Calculated properties

Calculations on Ti3W2Si2C7 (R3m) with AM05 (remark: doubtful: it includes the strain energy of another functional's geometry) yield an enthalpy of formation of 0.1 eV per atom.

With vdW-DF-cx, we obtain for gold silicide (Au3Si) (Pm-3m) a mean density of states in a window of roughly ±0.2 eV centred on EF of 0.353 states/eV per atom and a mean Fermi speed of 8.123 10⁵ m/s.

Calculations on Ag2PbZrS2Se2 (C2) with PBEsol yield an average Zr-site bond length (4 nearest neighbors) of 2.486 Å.

Calculations on L12 AlCu3 with PBEsol (remark: without LO-TO splitting) yield a top zone-centre optical mode of 302 cm^-1.

Calculations on bismuth aluminum sulfide (Bi3AlS6) (R3m) (in the unit cell of Bi3AlSe6) with r2SCAN+D3(BJ) yield a theoretical Eg of 1.4 eV.

With PBEsol, we obtain for KTe (Pbam) (-1.6% biaxial strain in the (001) plane) (remark: doubtful) an orientationally averaged electronic relative permittivity εr,∞ of 8.826 and an isotropically averaged refractive index n(λ → ∞) of 2.971.

With MACE-MPA-0 (machine-learned potential), we obtain for KCl2 (I4/mmm) (on the lattice of RbCl2) (remark: without LO-TO splitting) a top zone-centre optical mode of 373 cm^-1.

Calculations on BaAsSi (P-6m2) with r2SCAN yield a ρλ perpendicular to the c-axis of 13.36 10⁻¹⁶ Ω m² and a ρ0λ along c of 38.73 10⁻¹⁶ Ω m².

Calculations on Hg6S2Te3Se (P1) with PBEsol yield a volume per atom of 30 Å³/atom.

Calculations on Na3Sr3P2Sb (P-62m) with vdW-DF2 yield an elastic modulus C33 of 76.81 GPa, an elastic modulus C44 of 26.76 GPa, a polycrystalline Poisson's ratio ν (Hill average) of 0.200, a longitudinal sound speed in the polycrystalline material of 4.577 km/s, an aggregate shear-wave velocity VS of 2.803 km/s and a θD from elastic constants of 300.2 K.

Calculations on ilmenite-type MgGeO3 (under biaxial strain of +3% in the (10-10) plane) with HSE06 yield a unit-cell edge length c of 14.16 Å, a D_calc of 4.772 g/cm³, a nearest-neighbor distance averaged over all atoms of 1.906 Å, a shortest Mg nearest-neighbour distance of 2.029 Å, a maximum first-shell bond length around magnesium of 2.288 Å and an out-of-plane strain ε⊥ for the (10-10) orientation of -1.683 %. As measured, unstrained MgGeO3 (R-3) has a = 4.938, c = 13.743 Å (diffraction). As measured, unstrained MgGeO3 (ilmenite, R-3) has a density of 4.97 g/cm³.

Calculations on BaZnOSe (P63mc) (on the lattice of BaZnOS) with DD-r2SCANH+SOC yield a theoretical Eg of 4.0 eV.

Calculations on intermetallic SrMgPd2Ga (I-4m2) with r2SCAN yield a ρ0λ along c of 18.64 10⁻¹⁶ Ω m².

Calculations on calcium gallium indium sulfide (CaGaInS4) (P4/nbm) with SevenNet-0 (machine-learned potential) yield a lowest zone-center optical phonon frequency (negative if imaginary) of -30.05 cm^-1.

With SevenNet-l3i5 (machine-learned potential), we obtain for ruthenium aluminum silicide (Ru3Al2Si) (Cmmm) an enthalpy of formation of -0.7 eV per atom.

Calculations on intermetallic Ti6MoW3Al2 (I4mm) with BEEF-vdW yield a mean density of states in a window of roughly ±0.4 eV centred on EF of 1.046 states/eV per atom and a formation energy referenced to the P4/mmm phases of Ti3Mo2Al and Ti3W2Al of 0.187 meV/atom.